Computed values

Within PBE, a sheet of BiCl3 (bismuth chloride) (+0.8% uniaxial strain in its plane, at right angles to a shortest lattice vector) is found to have a CBM effective mass of 0.81 m_e.

rhombohedral Li2HfMoO6 in R-3 was studied in PBE, where its calculated band gap Eg equals 2.18 eV.

CuAu-type InGaAs2 was studied in PBE+D3, where its formation enthalpy equals -0.29 eV atom⁻¹.

Measurements on SrCd2P2 (P-3m1) find a band gap of 1.29 eV (a direct gap, at 298 K, by photoluminescence, on a powder). Within HSE03, trigonal SrCd2P2 in P-3m1 is found to have a calculated band gap Eg of 1.29 eV.